First-principles data

[PET-OMat-S (machine-learned potential)] K₅NBr₂ [P4/mmm, #123], under 2 GPa pressure: atomic volume = 30 Å3/atom
[PBE+D3(BJ)] HfVPtSe₆ [P3m1, #156]: atomic volume = 21 Å3/atom
[GFN1-xTB (tight binding)] ordered Sn₀.₄Ge₀.₆ [R3̄m, #166], under biaxial strain of +1.6% in the (0001) plane: atomic volume = 28 Å3/atom
[DFT-PBE] Ba2TiTaO6 [P4/mmm]: atomic volume = 14 Å3/atom
[WC] dolomite-type BaB2TiO6 [R-3]: atomic volume = 12 Å3/atom; vs observed: volume 11.92 Å³/atom (diffraction)
[SevenNet-0 (machine-learned potential)] La₂FeAlO₆ [Fm3̄m, #225], under 2.5 GPa pressure: atomic volume = 12 Å3/atom
[RPBE] Cd₆HgTe₇ [R3m, #160], uniaxial strain ∥ [0001]: -1.5%: atomic volume = 38 Å3/atom
[DFT-PBE] InAlGe [P63/mmc], at 4 GPa: atomic volume = 20 Å3/atom